fct FePt (at 4 GPa) was studied in WC, where its density of states within about 0.2 eV of the Fermi level equals 0.629 states/eV per atom, its mean Fermi velocity equals 5.082 10⁵ m/s, its spin polarisation near the Fermi level equals -33.60 %, its largest spin moment on one atom equals 2.794 μB, its magnetocrystalline anisotropy per volume (positive for an easy axis) equals 17.43 MJ/m³ and its orbital moment of the most magnetic element equals 0.078 μB. Experimentally, FePt (L1_0, P4/mmm) at ambient pressure has a magnetic anisotropy constant of 6.6 MJ/m³ (uniaxial Ku). Experimentally, FePt (P4/mmm) has an ordered moment of 2.8 μB (for Fe, by neutron diffraction, on a bulk sample).

Pt1 S6 V2 [C2/m] (-1% uniaxial strain along [010]) was studied in r2SCAN+D3(BJ), where its density of states within about 0.2 eV of the Fermi level equals 0.165 states/eV per atom, its energy relative to the unstrained cell equals 0.879 meV/atom and its uniaxial stress, positive in tension equals -1.663 GPa.

Within HSE06, Ag2 Al1 [Pmmn] (-1% biaxial strain in the (001) plane) is found to have a density of states within about 0.2 eV of the Fermi level of 0.287 states/eV per atom.

Within r2SCAN, C1 Mo2 Pr1 Si2 [P4/mmm] (-1.5% biaxial strain in the (001) plane) is found to have a density of states within about 0.2 eV of the Fermi level of 0.465 states/eV per atom, an energy relative to the unstrained cell of 10.41 meV/atom and a mean in-plane stress, positive in tension of -6.990 GPa.

Cu1 Ru2 Ti3 [P-3m1] (on the lattice of Ti3Co2Cu) was studied in LAK, where its density of states within about 0.2 eV of the Fermi level equals 0.519 states/eV per atom.

Within LDA, C4 Si1 Ta2 Zr1 [P3m1] is found to have a density of states within about 0.2 eV of the Fermi level of 0.605 states/eV per atom.

Hg3 La2 Pt3 [Amm2] was studied in PBEsol, where its density of states within about 0.2 eV of the Fermi level equals 0.527 states/eV per atom.

Within HSE06, La1 Ru2 Si2 [I4/mmm] (on the lattice of URu2Si2) is found to have a density of states within about 0.2 eV of the Fermi level of 0.310 states/eV per atom.

Within r2SCAN+SOC, ZrPo [P63/mmc] (+1.5% uniaxial strain along [1-100], other dimensions held) is found to have a density of states within about 0.2 eV of the Fermi level of 0.344 states/eV per atom.

Pd3 Si4 Y2 Zn1 [P-4m2] (-2% biaxial strain in the (001) plane) was studied in r2SCAN+D3(BJ), where its density of states within about 0.2 eV of the Fermi level equals 0.281 states/eV per atom and its mean in-plane stress, positive in tension equals -1.424 GPa.

Within PBEsol, Ge1 Pt1 Zn2 [P6₃/mmc] (+3% biaxial strain in the (0001) plane, other dimensions held) is found to have a density of states within about 0.2 eV of the Fermi level of 0.181 states/eV per atom, an energy relative to the unstrained cell of 28.26 meV/atom and a mean in-plane stress, positive in tension of 8.926 GPa.

Al1 In2 Pd1 Rh2 Zr3 [Amm2] (-1% biaxial strain in the (001) plane) was studied in r2SCAN, where its density of states within about 0.2 eV of the Fermi level equals 0.479 states/eV per atom, its energy relative to the unstrained cell equals 2.411 meV/atom and its mean in-plane stress, positive in tension equals -2.066 GPa.

Within HSE06, Cu1 Ta2 W2 [I4/mmm] is found to have a density of states within about 0.2 eV of the Fermi level of 0.502 states/eV per atom, a shear modulus (Hill average) of 79.02 GPa, a Young's modulus (Hill average) of 213.6 GPa, an elastic constant C11 of 334.3 GPa, an elastic constant C12 of 232.9 GPa and an elastic constant C13 of 188.7 GPa.

Ti2TaMoRh2 [P4mm] was studied in BLYP, where its density of states within about 0.2 eV of the Fermi level equals 1.009 states/eV per atom.

HgRhSi2 [P4/nmm] was studied in PBEsol, where its density of states within about 0.2 eV of the Fermi level equals 0.300 states/eV per atom.

Within r2SCAN-L, Sr2Ni2As2N [C2/m] (+2% uniaxial strain along [001]) is found to have a density of states within about 0.2 eV of the Fermi level of 0.626 states/eV per atom.